Calculations on MnNiAs (space group P-62m) with r²SCAN yield an average volume per atom of 13.7 Å^3/atom.
Calculations on Hf6CO2 (space group P-31m) with r²SCAN yield an average volume per atom of 15.6 Å^3/atom.
Calculations on La₁₂Ni₆Zn (space group Im-3) with r²SCAN yield an average volume per atom of 27.6 Å^3/atom.
Calculations on Zr₄Ti₃ (space group P6₃/m) with r²SCAN yield an average volume per atom of 20.8 Å^3/atom.
With r²SCAN, we obtain for AgMg2GaTe4 (space group I-42m) an average volume per atom of 32.2 Å^3/atom.
Calculations on Hg₅TeSe₄ (space group P3m1) with PBEsol yield an average volume per atom of 30.0 Å^3/atom.
Calculations on Ni₇PtSi₈ (space group P-1) with PBEsol yield an average volume per atom of 12.2 Å^3/atom.
With r²SCAN+rVV10, we obtain for Mn₆AlGe (space group C2/m) an average volume per atom of 12.9 Å^3/atom.
With vdW-DF3-opt2, we obtain for GeSiSe₃ (space group P2₁/c) an average volume per atom of 25.2 Å^3/atom.
Calculations on Ag₁₈Bi₅WSe₁₈ (space group P1) with r²SCAN yield an average volume per atom of 24.5 Å^3/atom.
Calculations on tetragonal barium tungstate with B3LYP yield an average volume per atom of 17.5 Å^3/atom.
With r²SCAN+rVV10, we obtain for NaSb₄Te₇ (space group P-3m1) an average volume per atom of 32.1 Å^3/atom.
Calculations on ZrGeO4 (space group I41/a) with r²SCAN+rVV10 yield an average volume per atom of 10.4 Å^3/atom. Measurements on it find a volume of 10.41 Å³/atom (diffraction).
Calculations on Hg3CdTe4 (space group P-43m) with r²SCAN+rVV10 yield an average volume per atom of 34.8 Å^3/atom.
Calculations on Ga₂VO₄ (space group P4₁22) with HSE06 yield an average volume per atom of 10.4 Å^3/atom.
With r²SCAN+rVV10, we obtain for CsPrHgSe₃ (space group Cmcm) an average volume per atom of 32.6 Å^3/atom. Experimentally, it has a volume of 31.99 Å³/atom (153 K, diffraction).